Computed values

| crystal | symmetry | system | method | remark | result | observed |
|---|---|---|---|---|---|---|
| Ti2CuZnSi4 | P-4m2 | +1.2% (110) biaxial strain | PET-OMAD-S (machine-learned potential) | - | volume 14 Å³/atom | - |
| MnFeNi2 | Pmmm | - | DFT-PBE | - | electronic DOS in a window of about ±0.2 eV centered on the Fermi energy 0.857 states/eV per atom; spin polarization near EF -49.51 %; maximum local spin moment 3.346 Bohr magnetons | - |
| wurtzite InSb | P63mc | - | PET-OMAD-S+D3(BJ) (machine-learned potential) | - | elastic stiffness constant C44 15.71 GPa; VRH Poisson's ratio 0.312; empirically predicted hardness HV 2.729 GPa; longitudinal acoustic velocity (polycrystalline average) 3.352 km s⁻¹; transverse sound velocity vt of the polycrystalline aggregate 1.751 km s⁻¹; ΘD (elastic) 181.2 K | InSb (F-43m): Knoop hardness = 2.2 GPa, longitudinal speed of sound = 3.8 km/s, transverse speed of sound = 1.91 km/s (293 K), Debye temperature = 203 K (referred to 0 K); InSb (sphalerite, F-43m): Poisson's ratio = 0.27 |
| calcium metaantimonate (CaSb2O6) | Fm-3m | - | DFT-PBE | doubtful | bulk modulus K 159 GPa | - |
| SrAg2ZrSe4 | Cmm2 | on the lattice of SrAg2ZrTe4 | DFT-HSE06 | - | calculated smallest valence-to-conduction band gap at the same k-point 2.863 eV | - |
| Hf3Ti2NbN6 | Amm2 | +4.5% uniaxial strain along [100] | optB88-vdW | - | volume 11 Å³/atom | - |
| SnSi2 | P3m1 | - | DFT (LDA) | - | bulk modulus K 73 GPa | - |
| ScTaO4 | P-4m2 | at 7.5 GPa | DFT-PBE | - | calculated smallest valence-to-conduction band gap at the same k-point 3.040 eV | - |
| Sc2TaNbN4 | P3m1 | P3m1-ordered, unlike-pair fraction 20% | DFT-PBE | - | volume 11 Å³/atom | - |
| MgZnSe2 | R3m | at 4.5 GPa | GLLB-SC | - | CBM effective mass 0.17 mₑ | - |
| MnFeCoNi9 | P4mm | - | DFT-PBE | - | volume 11 Å³/atom | - |
| Pd2Ni2AuIn5 | Pm | -2% (001) biaxial strain | DFT-PBEsol | - | avg. in-plane stress (+ = tension) -3.030 GPa | - |